Computed values

At the GGA-PBEsol level, PtCu2Al3 (P-3m1) shows a calculated energy gap of 0.00 eV. At the HSE level, sanmartinite (WZnO$_4$) (+2% uniaxial deformation along [001], cell otherwise fixed) shows a calculated energy gap of 4.46 eV. At the HSE06+D3(BJ) level, CaS$_2$ (Pa$\bar{3}$, no. 205) shows a calculated energy gap of 3.83 eV. According to SCAN+rVV10, C$_6$H$_{14}$Cl$_4$CoSb$_2$ (P2$_1$/c, no. 14) has a calculated energy gap of 2.42 eV. At the GGA-PBEsol level, W$_5$Ti$_2$ (C2/m, no. 12) (-0.8% [010] uniaxial strain) shows a calculated energy gap of 0.00 eV. At the HSE level, UCdO4 (R-3m) shows a calculated energy gap of 3.53 eV. According to HSE06+D3, ZrSn2PtSe8 (P2/m) (at 3 GPa) has a calculated energy gap of 0.56 eV. At the PBEsol+DMFT level, CoVGe (Pnma, no. 62) shows a calculated energy gap of 0.00 eV. At the evGW0@PBEsol level, Co4P4Se3S (R3) shows a calculated energy gap of 1.55 eV. At the DSH level, orthorhombic lithium aluminum selenide (No. 43) shows a calculated energy gap of 4.67 eV. As measured, LiAlSe2 (Pna21) has a band gap of 3.6 eV (powder, optical band gap). According to HSE12s+SOC, CH$_4$N$_2$Te (P2$_1$2$_1$2, no. 18) has a calculated energy gap of 2.74 eV. According to AM05, Pt$_3$Sc$_2$Ca (P4/mmm, no. 123) has a calculated energy gap of 0.00 eV.